Simulation summary

formula & symmetry & theory & remark & result & experimental value \\
\hline
Zr$_{5}$CdPb$_{3}$ (10-10) surface & P6$_{3}$/mcm & r²SCAN & - & surface formation energy 1.22 J/m² & - \\
AgGa$_{2}$Te$_{3}$I (100) surface & P1 & r²SCAN & - & surface formation energy 0.17 J/m² & - \\
ZrTiAs & I4/mmm & the RPA on formation and cohesion (on r2SCAN's orbitals) & from hcp Zr, hcp Ti and grey As & ΔE$_{f}$^RPA -1.05 eV atom⁻¹ & - \\
LiNO3 & R-3c & r2SCAN+rVV10 & - & calculated minimum direct energy gap 4.03 eV & - \\
Zr$_{4}$Co$_{4}$Si$_{7}$ & I4/mmm & r²SCAN & - & calculated density 6.33 g/cm³; decomposition energy (negative if stable) 10 meV per atom; E$_{coh}$ 5.72 eV atom⁻¹; total DOS at the Fermi energy 0.37 per eV per atom & - \\
TmCoGa$_{3}$ (010) surface & Pnma & r²SCAN & - & WF 4.08 eV & - \\
Cs$_{2}$KMg$_{2}$F$_{7}$ & I4/mmm & HSE06 & - & calculated minimum direct energy gap 8.84 eV & - \\
cubic double perovskite Ba$_{2}$MgWO$_{6}$ & - & HSE06 & - & calculated VBM–CBM gap 4.34 eV & - \\
Ag$_{2}$InAlTe$_{4}$ (102) surface & I-4 & r2SCAN+rVV10 & - & surface formation energy 0.45 J/m² & - \\
Ti$_{3}$Os & Immm & r²SCAN & - & shear modulus μ 90 GPa; Young's modulus of elasticity 228 GPa & - \\
Li$_{2}$Si$_{2}$O$_{5}$ & Ccc2 & r2SCAN+rVV10 & - & E$_{form}$ -2.86 eV atom⁻¹ & formation enthalpy = -602.5 kcal/mol (298 K, crystalline, from the elements) \\
Mn$_{2}$GeO$_{4}$ & Pbam & r2SCAN+U & - & K$_{0}$ 183 GPa & Mn2GeO4 (olivine, Pnma): bulk modulus = 123 GPa (powder, 300 K, high-pressure synchrotron x-ray diffraction) \\